Task: estimate the PBEsol result for orthorhombic BaSrFeO4 (Cmcm, No. 63).
Answer: density of states within about 0.4 eV of the Fermi level 0.392 states/eV per atom and largest spin moment on one atom 2.619 μB

Q: What does BEEF-vdW give for chalcopyrite AgTlS2?
A: The bulk modulus is 41 GPa.

Task: estimate the r2SCAN+rVV10 result for an ultrathin sheet of monoclinic Hf3SnSe8 (P2/m, No. 10) (1-layer slab).
Answer: calculated smallest direct gap 0.679 eV

Q: What does HSE06 give for rhombohedral GeSi11 (R3, No. 146)?
A: The calculated widest gap near the Fermi level is 0.954 eV and the calculated gap between filled and empty levels is 0.954 eV.

Task: estimate the optB88-vdW result for W_Ti in tetragonal TiNb2Ga4 (I4/mmm, No. 139) (1/4 substitution) (remark: doubtful: it includes the strain energy of another functional's geometry).
Answer: substitution energy 2.56 eV

Q: What does HSE06+D3(BJ) give for neutral V_W in monoclinic ZrW2MoS8 (Cm, No. 8) (vs. pure elements, 24 atoms/cell) (remark: doubtful: it includes the strain energy of another functional's geometry)?
A: The formation energy is 6.69 eV.

Task: estimate the OFR2 result for tetragonal RuSn2 (I4/mcm, No. 140).
Answer: volume 19.3 Å³ per atom
Experiment gives RuSn2 (I4/mcm) a volume of 19.37 Å³/atom (diffraction).

Q: What does PBEsol give for the (11-20) surface of RuPt (R-3m) (4.1 Å film)?
A: The density of states within about 0.2 eV of the Fermi level is 1.828 states/eV per atom.

Task: estimate the BLYP result for rhombohedral Ba3NiO4 (R-3c, No. 167) (remark: doubtful).
Answer: calculated widest gap near the Fermi level 1.138 eV

Q: What does r2SCAN+rVV10 give for rhombohedral LaNiCu2 (R3m, No. 160)?
A: The density of states within about 0.2 eV of the Fermi level is 0.499 states/eV per atom and the mean Fermi velocity is 3.859 10⁵ m/s.

Task: estimate the LDA result for In_Al (site 6 of 7) in monoclinic Al7P5As2 (Cm, No. 8) (1/21 substitution).
Answer: calculated widest gap near the Fermi level 1.436 eV and calculated gap between filled and empty levels 1.436 eV

Task: estimate the r2SCAN+D3(BJ)-ATM result for an ultrathin sheet of monoclinic TaSn2SSe5 (Cm, No. 8) (2 layers thick) (remark: doubtful).
Answer: work function 5.35 eV

Task: estimate the HSE06 result for tetragonal Zr3Fe (P4/mmm, No. 123).
Answer: density of states within about 0.4 eV of the Fermi level 0.797 states/eV per atom, spin polarisation near the Fermi level -5.13 % and largest spin moment on one atom 1.968 μB

Q: What does HSE06 give for neutral V_In in rhombohedral Sn2In3AuS8 (R3m, No. 160) (28 atoms per supercell)?
A: The density of states within about 0.4 eV of the Fermi level is 0.122 states/eV per atom.

Q: What does MGGAC give for monoclinic Cd3Zn3S2Te2Se2 (Pm, No. 6)?
A: The calculated band gap is 1.49 eV.

Q: What does PBEsol0 give for neutral Li_i in monoclinic Mg3VO4 (P2/c, No. 13) (32 atoms per supercell) (remark: doubtful)?
A: The calculated widest gap near the Fermi level is 2.675 eV, the net spin moment of the cell is 0.250 μB and the largest spin moment on one atom is 2.466 μB.

Q: What does MS-B86bl give for neutral V_Yb in tetragonal YbPd2Si2 (I4/mmm, No. 139) (vs. pure elements, 25 atoms/cell) (remark: doubtful: it includes the strain energy of another functional's geometry)?
A: The formation energy is 3.74 eV.

Q: What does PBEsol+DMFT give for a film with its surfaces parallel to the (110) planes of VCoAs (approximately 8 Å thick, indexed in the ordered unit cell, with Ir on the outermost Co sites)?
A: The calculated band gap is 0.00 eV.

Task: estimate the LDA result for InP.
Answer: calculated widest gap near the Fermi level 0.672 eV and calculated gap between filled and empty levels 0.672 eV
Measurements on it find a band gap of 1.35 eV (cubic (-43m)).

Q: What does r2SCAN+D3(BJ) give for monoclinic InGa5TeSe2S3 (Cm, No. 8)?
A: The calculated band gap is 1.42 eV.

Q: What does PBEsol give for the (10-10) surface of MgYAl (P-62m) (12.6 Å film)?
A: The calculated band gap is 0.00 eV.

Q: What does RPA@r2SCAN give for cubic Ti3Se (Pm-3n, No. 223)?
A: The formation energy is -0.36 eV per atom.

Task: estimate the PBEsol result for the (100) surface of Ta6Nb (C2/m) (15.4 Å film).
Answer: density of states within about 0.2 eV of the Fermi level 1.260 states/eV per atom

Task: estimate the HSE06+D3(BJ) result for Br_Cl in monoclinic SrH4O2Cl2 (C2/c, No. 15) (1/8 substitution).
Answer: calculated widest gap near the Fermi level 6.448 eV and calculated gap between filled and empty levels 6.448 eV